Formula  Symmetry  System  Theory  Remark  Result  lab value
trigonal Te  P3121  at 8 GPa  DFT-LDA  -  volume 27 Å³ per atom  Te (P3121) at ambient pressure: volume = 33.94 Å³/atom (diffraction)
Cr2OSI2  Pmm2  -  GGA-PBEsol  -  largest spin moment on one atom 3.357 μB  -
rhombohedral Bi3InSe3Te3  R3m  -  PET-OMat-S+D3(BJ) (machine-learned potential)  -  volume 30 Å³ per atom  -
orthorhombic Au4In7Bi  Amm2  ε_biax = +0.8% in the (100) plane  GGA-PBE  -  longest distance from In to its first shell of neighbours 3.415 Å; strain normal to the (100) plane -0.712 %  -
hexagonal Cu3Sn  P63/mmc  -  DFT-LDA  -  volume 13 Å³ per atom  Cu3Sn (Cmcm): volume = 14.29 Å³/atom (293 K, diffraction)
tetragonal Al2AsP  P-4m2  uniaxial strain ∥ [001]: +3%, transverse dimensions constant  PBE+D3(BJ)  without LO-TO splitting  top optical phonon 403 cm⁻¹  -
monoclinic TaVO5  P2/m  -  GGA-PBEsol  doubtful  mean electron mass 0.57 electron masses  -
Pb2ZrSnO6  P4/mmm  -  MACE-MPA-0 (machine-learned potential)  -  elastic constant C44 64.93 GPa; Poisson's ratio (Hill average) 0.292; longitudinal speed of sound in a polycrystal 5.530 km/s; transverse speed of sound in a polycrystal 2.996 km/s; elastic Debye temperature 408.7 K  -